| Formula | Space group | System | experiment | Theory | Remark | Result |
|---|---|---|---|---|---|---|
| Al4P3Sb | Cm, #8 | neutral antisite phosphorus on the aluminum sublattice (site 4 of 4), calculated in a cell of 32 atoms | - | DFT (PBEsol) | - | theoretical widest band gap in the vicinity of the Fermi level 0.313 eV; theoretical electronic gap between occupied and empty levels 0.313 eV |
| Zn2SSe | P3m1, #156 | - | - | DFT-LDA | - | theoretical widest band gap in the vicinity of the Fermi level 1.383 eV; theoretical electronic gap between occupied and empty levels 1.383 eV |
| GaAlIn2O6 | R3, #146 | neutral gallium monovacancy, calculated in a cell of 40 atoms | - | PBEsol+D3 | - | theoretical widest band gap in the vicinity of the Fermi level 1.706 eV; theoretical electronic gap between occupied and empty levels 0.000 eV |
| NaNO3 | R32, #155 | - | - | DFT (PBE) | - | theoretical widest band gap in the vicinity of the Fermi level 2.891 eV; theoretical electronic gap between occupied and empty levels 2.891 eV |
| 4H-ZnS | P63mc | under +2.4% of biaxial strain in the (0001) plane | unstrained ZnS (4H, P63mc): band gap = 3.85 eV | HSEsol | - | theoretical widest band gap in the vicinity of the Fermi level 2.898 eV; theoretical electronic gap between occupied and empty levels 2.898 eV |
| Ge2Si5 | R3m, #160 | boron substituting for silicon (site 3 of 10), on 1 of 30 sublattice sites | - | GFN1-xTB (tight binding) | - | theoretical widest band gap in the vicinity of the Fermi level 0.401 eV; theoretical electronic gap between occupied and empty levels 0.000 eV |
| MgTiO3 | C2/m | P substituting for O (3-fold site), 1 in 18 | undoped MgTiO3 (R-3): band gap = 3.7 eV (298 K) | RPBE | - | theoretical widest band gap in the vicinity of the Fermi level 1.522 eV; theoretical electronic gap between occupied and empty levels 0.109 eV |
| NaLuS2 | R-3m | K substituting for Na, 1 in 7 | - | r2SCAN meta-GGA | - | theoretical widest band gap in the vicinity of the Fermi level 2.684 eV; theoretical electronic gap between occupied and empty levels 2.684 eV |
| GeSi7 | R3m | Ga substituting for Ge, 1 in 4 | - | revTPSS | - | theoretical widest band gap in the vicinity of the Fermi level 0.202 eV; theoretical electronic gap between occupied and empty levels 0.000 eV |
| Ta2O5 | Cmmm, #65 | neutral hydrogen at an interstitial site, calculated in a cell of 28 atoms | undoped Ta2O5 (phase not stated): band gap = 3.9 eV | mBJ | - | theoretical widest band gap in the vicinity of the Fermi level 3.648 eV; theoretical electronic gap between occupied and empty levels 0.000 eV |
| SnGe4Te5 | Cm, #8 | - | - | PBE0@PBE | - | theoretical widest band gap in the vicinity of the Fermi level 0.955 eV; theoretical electronic gap between occupied and empty levels 0.955 eV |
| HfSiC2 | Cmc21, #36 | neutral oxygen at an interstitial site, biaxially strained by +1.5% in the (10-10) plane (ordered-cell indices), supercell of 32 atoms | - | DFT (PBEsol) | - | theoretical widest band gap in the vicinity of the Fermi level 0.926 eV; theoretical electronic gap between occupied and empty levels 0.926 eV |
| Ga4ZnHgS8 | P1, #1 | neutral sulfur monovacancy (site 1 of 4), calculated in a cell of 28 atoms | - | DFT (PBE) | - | theoretical widest band gap in the vicinity of the Fermi level 1.782 eV; theoretical electronic gap between occupied and empty levels 1.782 eV |
| Al2GaIn3N6 | P3m1, #156 | neutral antisite aluminum on the indium sublattice (site 3 of 3), calculated in a cell of 36 atoms | - | DFT (PBEsol) | - | theoretical widest band gap in the vicinity of the Fermi level 0.714 eV; theoretical electronic gap between occupied and empty levels 0.714 eV |
| Ga4CaBaO8 | Imm2, #44 | chlorine substituting for oxygen (site 1 of 3), 6.25% Cl-doped | - | DFT (PBEsol) | - | theoretical widest band gap in the vicinity of the Fermi level 2.888 eV; theoretical electronic gap between occupied and empty levels 0.000 eV |
| SnGeSi4N8 | R3m, #160 | neutral nitrogen monovacancy (next to 1 Ge and 3 Si), calculated in a cell of 28 atoms | - | HSEsol | - | theoretical widest band gap in the vicinity of the Fermi level 0.971 eV; theoretical electronic gap between occupied and empty levels 0.000 eV |
| BiAgCs2F6 | Fm-3m, #225 | lead substituting for silver, on 1 of 4 sublattice sites | - | WC | - | theoretical widest band gap in the vicinity of the Fermi level 2.572 eV; theoretical electronic gap between occupied and empty levels 0.000 eV |
| GaIn3Se3S | P3m1, #156 | (0001) biaxial strain ε_∥ = -1.5%, ordered-cell indexing | - | HSEsol | - | theoretical widest band gap in the vicinity of the Fermi level 1.465 eV; theoretical electronic gap between occupied and empty levels 1.465 eV |
| wurtzite GaN | P63mc, #186 | neutral hydrogen at an interstitial site, (0001)-oriented, in-plane biaxial strain of +2%, supercell size 36 atoms | undoped GaN (wurtzite, P63mc): band gap = 3.45 eV (298 K) | DFT (PBE) | - | theoretical widest band gap in the vicinity of the Fermi level 1.726 eV; theoretical electronic gap between occupied and empty levels 0.000 eV |
| α-Si3N4 | P31c | Ga substituting for Si (site 2 of 2), 1 in 12 | undoped Si3N4 (P31c): optical gap = 5.6 eV (powder, diffuse reflectance edge) | DFT (PBEsol) | doubtful: the moment doesn't fit the electron count, so bands are partly filled on this k-mesh | theoretical widest band gap in the vicinity of the Fermi level 4.412 eV; theoretical electronic gap between occupied and empty levels 0.000 eV |
| Cd2SSe | P-4m2, #115 | antimony substituting for selenium, on 1 of 8 sublattice sites | - | r2SCAN meta-GGA | - | theoretical widest band gap in the vicinity of the Fermi level 0.795 eV; theoretical electronic gap between occupied and empty levels 0.000 eV |
| Sn2TiZrS8 | C2/m, #12 | - | - | r2SCAN meta-GGA | - | theoretical widest band gap in the vicinity of the Fermi level 0.512 eV; theoretical electronic gap between occupied and empty levels 0.512 eV |
| InGaO3 | R-3 | - | InGaO3 (β-Ga2O3 type, C2/m): band gap = 3.3 eV (approximate) | DFT (PBE) | - | theoretical widest band gap in the vicinity of the Fermi level 1.487 eV; theoretical electronic gap between occupied and empty levels 1.487 eV |
| AlCrO2Cl2 | Pmm2, #25 | manganese substituting for chromium, on 1 of 4 sublattice sites | - | r2SCAN+rVV10 | - | theoretical widest band gap in the vicinity of the Fermi level 1.030 eV; theoretical electronic gap between occupied and empty levels 0.385 eV |
| MoWS3Se | P3m1, #156 | - | - | PBE+D3(BJ) | - | theoretical widest band gap in the vicinity of the Fermi level 0.713 eV; theoretical electronic gap between occupied and empty levels 0.713 eV |
| γ-Y2Si2O7 | P21/c, #14 | - | - | HSE06@PBE | - | theoretical widest band gap in the vicinity of the Fermi level 6.830 eV; theoretical electronic gap between occupied and empty levels 6.830 eV |
| CaO | I4/mmm, #139 | sodium substituting for calcium, 1-in-16 doping, with +3% equibiaxial strain parallel to (001) | undoped CaO (Fm-3m): band gap = 6.9 eV (direct, from optical data) | HSE06 hybrid DFT | - | theoretical widest band gap in the vicinity of the Fermi level 5.162 eV; theoretical electronic gap between occupied and empty levels 0.000 eV |
| In2AlP2As | P3m1 | S substituting for P (next to 1 Al and 3 In), 1 in 8 | - | DFT (PBE) | - | theoretical widest band gap in the vicinity of the Fermi level 0.609 eV; theoretical electronic gap between occupied and empty levels 0.000 eV |
| HfThSi2O8 | I-4m2 | N substituting for O (site 1 of 2), 1 in 24 | - | HSEsol | - | theoretical widest band gap in the vicinity of the Fermi level 4.342 eV; theoretical electronic gap between occupied and empty levels 0.000 eV; total spin magnetic moment of the cell 1 Bohr magnetons; maximum spin magnetic moment on a single atom 0.501 Bohr magnetons |
| Cd8S4Te3Se | P3m1, #156 | phosphorus substituting for sulfur (site 2 of 2), 12.5% P-doped | - | RPBE | - | theoretical widest band gap in the vicinity of the Fermi level 0.411 eV; theoretical electronic gap between occupied and empty levels 0.000 eV |
| chalcopyrite GaCuSe2 | I-42d, #122 | manganese substituting for copper, 1-in-8 doping, with -1.6% equibiaxial strain parallel to (001) | undoped GaCuSe2 (chalcopyrite, I-42d): band gap = 1.68 eV | HSEsol | doubtful: the moment doesn't fit the electron count, so bands are partly filled on this k-mesh | theoretical widest band gap in the vicinity of the Fermi level 1.081 eV; theoretical electronic gap between occupied and empty levels 0.000 eV; total spin magnetic moment of the cell 4.25 Bohr magnetons; maximum spin magnetic moment on a single atom 4.191 Bohr magnetons |
| Si5GeN8 | Pm, #6 | neutral silicon monovacancy (site 2 of 5), calculated in a cell of 28 atoms | - | r2SCAN meta-GGA | - | theoretical widest band gap in the vicinity of the Fermi level 2.951 eV; theoretical electronic gap between occupied and empty levels 0.000 eV |